Compound  Symmetry  System  Method  Remark  Result  lab value
cubic thallium fluoride  #221  -  DFT-r2SCAN  -  E_form -1.77 eV atom⁻¹  TlF (rhomb, Pbcm): formation enthalpy -325.5 kJ/mol, or -1.687 eV/atom (298 K)
hexagonal Lu6YO12H3  #174  -  DFT-r2SCAN  -  calculated density 8.21 g/cm³; energy above the lowest-energy combination of other phases 170 meV per atom; E_coh 6.37 eV atom⁻¹  -
tetragonal Zr2HfN4  #122  (2 1 1)-oriented surface  DFT-r2SCAN  may be polar  E_surf 2.13 J/m^2  -
monoclinic niobium pentoxide  #12  -  r2SCAN+rVV10  -  volume per atom 13.0 Å^3/atom  volume 14.64 Å³/atom (diffraction)